formula; space group; case; method; remark; result; measured
Ba4BiTe2Br; I4/mmm; -; hybrid DFT (HSE06); -; calculated band-gap energy 1.12 eV; -
Hf5MoCo4; P4/mmm; -; SevenNet-l3i5 (machine-learned potential); without LO-TO splitting; maximum zone-center phonon frequency (no LO-TO splitting) 171 cm^-1; -
SrGe2Se3; Immm; on the lattice of SrSn2Se3; hybrid DFT (HSE06); -; calculated min. direct gap 1.783 eV; -
GeTe; I4/mmm; -; r2SCAN+rVV10; -; atomic volume 26.6 Å³/atom; GeTe (Fm-3m): volume = 27.27 Å³/atom (diffraction)